{"formula": "tetragonal Sc2PBr3", "sg": "P4/mmm", "xc": "PET-MAD-S 1.6 (machine-learned potential)", "Hill-averaged shear modulus GH [GPa]": 38.76, "VRH-averaged elastic modulus E [GPa]": 95.94, "elastic modulus C11 [GPa]": 137.9, "elastic modulus C12 [GPa]": 32.20, "elastic modulus C13 [GPa]": 9.79, "elastic modulus C33 [GPa]": 169.2}
{"formula": "GaS", "sg": "R-3m", "case": "sheet, 2 layers", "expt.": "GaS (P63/mmc): ionisation energy = 6.5 eV (ultraviolet photoemission in ultrahigh vacuum)", "xc": "r2SCAN+D3(BJ)", "ionisation energy [eV]": 6.21}
{"formula": "diamond cubic Si", "sg": "Fd-3m", "case": "(001) surface, 5.4 Å film, hydrogen-capped", "xc": "MACE-MPA-0 (machine-learned potential)", "surface formation energy with respect to the bulk and H2 molecules [J/m^2]": 0.513}
{"formula": "ZrGeO4", "sg": "P21/c", "xc": "rigid-ion Morse (force field)", "ΘD (elastic) [K]": 729.8}
{"formula": "MgZnO2", "sg": "Cm", "case": "(010) surface, 8.2 Å film", "xc": "rigid-ion Morse (force field)", "surface energy γ [J/m^2]": 1.27}
{"formula": "Ba2LaNbO6", "sg": "C2/m", "case": "(010) surface, 6.1 Å film", "xc": "PET-MAD-S 1.6 (machine-learned potential)", "surface energy γ [J/m^2]": 1.02}
{"formula": "NaCl-type SrTe(110) surface", "case": "11.9 Å slab", "expt.": "SrTe (Fm-3m): electron affinity = 2.4 eV (temperature dependence of conductivity and thermionic emission)", "xc": "DFT-r2SCAN", "electron affinity (EA) [eV]": 2.39}
{"formula": "trigonal MnZnSe2 (manganese zinc selenide)", "sg": "P-3m1", "xc": "DFT (LDA)", "electronic DOS in a window of about ±0.2 eV centered on the Fermi energy [states/eV per atom]": 0.244, "⟨vF⟩ [10⁵ m/s]": 3.140, "spin polarization ratio near the Fermi energy [%]": 4.72, "largest local spin magnetic moment μ_spin [μB]": 4.527}
{"formula": "alpha-PbO2-type GeO2(100) surface", "sg": "Pbcn", "case": "8.6 Å slab", "xc": "PBE+D3(BJ)", "electron affinity (EA) [eV]": 6.40}
{"formula": "rock-salt BaO", "sg": "Fm-3m", "expt.": "band gap = 3.98 eV (NaCl structure, 2 K, direct, at X)", "xc": "DFT-PBEsol", "calculated band-gap energy [eV]": 1.83}
{"formula": "tetragonal intermetallic RuCoAl2(110) surface", "sg": "P4/mmm", "case": "6.2 Å slab", "xc": "DFT-PBE", "work function [eV]": 4.79}
{"formula": "trigonal ordered Ga0.5Al0.5Te", "sg": "P3m1", "case": "2D slab, layer count 3", "xc": "PET-MAD-S 1.6+D3(BJ) (machine-learned potential)", "energy of cleavage [J/m^2]": 0.26}
{"formula": "AgInTe2 chalcopyrite", "expt.": "longitudinal speed of sound = 3.159 km/s (diamond-like, ceramic, ultrasonic resonance interference), transverse speed of sound = 1.5 km/s (at room temperature, by ultrasonic pulse-echo, on a polycrystal), Debye temperature = 155.9 K (extrapolated to 0 K)", "xc": "SevenNet-l3i5 (machine-learned potential)", "elastic modulus C44 [GPa]": 16.61, "ν (Hill average)": 0.348, "polycrystalline longitudinal elastic wave velocity vl [km/s]": 3.003, "polycrystalline transverse sound velocity [km/s]": 1.451, "ΘD (elastic) [K]": 148.3}
{"formula": "trigonal TiCo6Si3Ge3", "sg": "P3m1", "xc": "DFT-PBEsol", "calculated band-gap energy [eV]": 0.00}
{"formula": "orthorhombic ordered Zr0.5Ti0.5O2(100) surface", "sg": "Pmma", "case": "3.9 Å slab", "xc": "DFT-PBEsol", "electron affinity (EA) [eV]": 4.28}
{"formula": "tetragonal ZrVF6 (zirconium vanadium fluoride)", "sg": "I4/mmm", "case": "tungsten incorporated on the vanadium sublattice, on 1 of 4 sublattice sites", "xc": "LDA+U", "total magnetic moment per cell [μB]": 1, "largest local spin magnetic moment μ_spin [μB]": 2.651}